DFT results

α-SnO (P4/nmm), Cu substituting for Sn, 1 in 16 / LDA (remark: doubtful: it includes the strain energy of another functional's geometry) / substitution energy E_sub: 2.07 eV
face-centered cubic cobalt metal, (110)-oriented surface, 12.4 Å thick film / PBE / electronic density of states near the Fermi level (within about 0.2 eV): 1.155 states/eV per atom / near-EF spin polarization: -75.74 % / max. atomic spin moment ms: 1.878 Bohr magnetons
PbNiI₄ (C2/m), freestanding sheet, 1L nanosheet / rev-vdW-DF2 (remark: doubtful) / average electron effective mass: 1.34 m_0
HfZrBr4Cl4 (P2) / PBE+D3(BJ) (remark: doubtful) / hole effective mass mh* harmonically averaged over directions: 1.614 m_0
AgCuAl (P3m1), (11-20) surface, 7.0 Å film / RPBE / vacuum work function: 4.03 eV
magnesium monoxide (MgO), (001)-oriented surface, 10.5 Å thick film / rSCAN / VBM depth below vacuum: 5.54 eV; vs experiment: MgO (Fm-3m): ionisation energy = 6.7 eV (MIES)
cubic BAs (F-43m), (110) surface, 10.1 Å film / PBE0@PBE / computed energy gap: 1.79 eV; vs experiment: BAs (cubic, F-43m): band gap = 2.1 eV (single crystal, (110) face, approximate, interior of cleaved surface, p-type, possible tip-induced band bending, scanning tunnelling spectroscopy)
Ba₄HgCdSn₂ (R3̄m), (101̄0)-oriented surface, 3.5 Å thick film / r²SCAN+rVV10 / electron affinity (EA): 2.35 eV
Mg₂HfSiO₆ (R3), neutral antisite magnesium on the silicon sublattice (Mg_Si), supercell size: 40 atoms / PBE (remark: doubtful: a missing or small moment may come from starting with too little spin, or none) / computed max. energy gap near EF: 5.097 eV / computed highest occupied to lowest unoccupied eigenvalue gap: 0.000 eV
wurtzite cadmium monosulfide (P6₃mc), cadmium-site gallium (Ga_Cd), substituted fraction x = 1/18 / PBEsol+D3(BJ) / computed max. energy gap near EF: 1.058 eV / computed highest occupied to lowest unoccupied eigenvalue gap: 0.000 eV; vs experiment: undoped CdS (P63mc): band gap = 2.58 eV (at 1.3 K)
TaNb₂C₃ (Immm), (001)-oriented surface, 14.3 Å thick film / PBE / surface energy: 3.00 J m-2
NbSiC₂, (112̄0)-oriented slab, ~8 Å thick / PBE / vacuum work function: 3.98 eV